ordered Si₀.₅Ge₀.₅ (space group No. 51) by WC => computed min. direct gap 0.559 eV
L10 CoNi by PBEsol (remark: without LO-TO splitting) => ω_max(Γ) 281 cm^-1
ordered Zr₀.₅Ti₀.₅I₄ (space group No. 5) by HSE06 => computed min. direct gap 2.022 eV
TaHf₂N₃ (space group No. 187), on the lattice of TaNb2N3 by PBEsol => density of states within about 0.2 eV of the Fermi energy 0.511 states/eV per atom
YSc2Al3N6 (space group C2/m), +2% biaxial strain in the (001) plane, other dimensions held by PBEsol => computed E_gap 0.89 eV
Ta₆C₂N (space group No. 149), -0.75% biaxial strain in the (0001) plane by MACE-MPA-0 (machine-learned potential) => average volume per atom 13.7 Å³ per atom
CaZn₃O₄ (space group No. 42), I-4 order by HSE06@PBE => computed E_gap 3.16 eV
Ta₃AlC₂ (space group No. 194), -2.4% biaxial strain in the (10-10) plane by PET-OMat-S (machine-learned potential) => average volume per atom 13.0 Å³ per atom [experiment: unstrained Ta3AlC2 (P63/mmc): volume 13.32 Å³/atom (293 K, diffraction)]
ZrWN₂ (space group No. 156) by PBE => formation energy from the elements -0.72 eV atom⁻¹
BaCaSn₂O₆ (space group No. 123) by LDA => bulk modulus K 169 GPa
KLiTa₂O₆ (space group No. 146) by HSE06 => computed min. direct gap 6.167 eV
Ti₂MnFe (space group No. 123) by PBE => density ρ 6.550 g/cm³, mean nearest-neighbour distance 2.571 Å, cell parameter a 2.967 Å, lattice parameter c 5.947 Å, average Fe-site bond length (8 nearest neighbors) 2.571 Å
ordered In₀.₅Sc₀.₅N (space group No. 156) by GW (G₀W₀@PBE) => computed E_gap 2.12 eV
Ni (space group Fm-3m) by EAM (force field) => G_Hill 79.88 GPa, polycrystalline Young's modulus (Hill) 208.9 GPa, stiffness matrix element C11 233.4 GPa, stiffness matrix element C12 154.7 GPa, stiffness matrix element C44 127.9 GPa, Poisson's ratio (Hill) 0.308 [experiment: shear modulus 73 GPa, Young's modulus 210 GPa (approximate), C11 250 GPa (298 K), C12 150 GPa (10 MHz pulse-echo), C44 122 GPa (single crystal, 298 K, zero magnetic field), Poisson's ratio 0.31 (fcc, 298 K)]
ordered Ge₀.₂Si₀.₈C (space group No. 119), +1.6% biaxial strain in the (001) plane by GFN1-xTB (tight binding) (remark: doubtful) => conduction-band effective mass 0.42 mₑ
Ba₂SrWO₆ (space group No. 148) by r2SCAN => cell parameter a 6.137 Å, lattice parameter c 14.64 Å, density ρ 6.697 g/cm³, mean nearest-neighbour distance 2.139 Å, shortest Ba–X distance (X in the first shell) 2.699 Å, maximum first-shell Ba–neighbour separation r_max 3.133 Å